DFT results

Calculations on FrNa2AsS4 (I-42m) with LDA+SOC yield an electron band mass of 0.87 mₑ.

With r2SCAN, we obtain for Si4GeSn3 (#25) ((010) in-plane biaxial strain of +0.8%) (remark: without LO-TO splitting) an ω_max(Γ) of 426 1/cm.

Calculations on Ba2InO3F (#129) ((001) in-plane biaxial strain of +1%) with evGW@r2SCAN yield a calculated energy band gap of 4.18 eV. Experiment gives unstrained Ba2InO3F (P4/nmm) a band gap of 4.28 eV (powder, diffuse reflectance).

Calculations on SeTe2 (#1) ((001) in-plane biaxial strain of -1%) with HSE06+D3 yield a largest Se–ligand distance in the first coordination shell of 2.596 Å and an out-of-plane strain ε⊥ for the (001) orientation of -0.146 %.

Calculations on AuZn5 (#189) with r2SCAN yield a volume of 14.5 Å³/atom.

Calculations on Ta2Nb2Ru (#139) with MACE-MPA-0 (machine-learned potential) yield a single-crystal elastic constant C44 of 65.37 GPa, a Poisson's ratio from the Hill-averaged bulk and shear moduli of 0.362, a longitudinal sound speed in the polycrystalline material of 5.293 km/s, a shear sound speed (polycrystalline) of 2.462 km/s and a Debye temperature from elastic constants of 319.2 K.

With r2SCAN+rVV10, we obtain for Zr3Te2Se (R32) a mixing energy relative to ZrTe and ZrSe in the P-6m2 structure of 44.76 meV atom⁻¹.

With PBEsol, we obtain for Nb5Mo3 (#123) a N(E) within ~0.2 eV of EF of 0.778 states/eV per atom, an isotropic shear modulus μ (Hill approximation) of 75.34 GPa, a polycrystalline Young's modulus (Hill) of 202.7 GPa, a single-crystal elastic constant C11 of 383.6 GPa, a single-crystal elastic constant C12 of 133.5 GPa and a single-crystal elastic constant C13 of 140.6 GPa.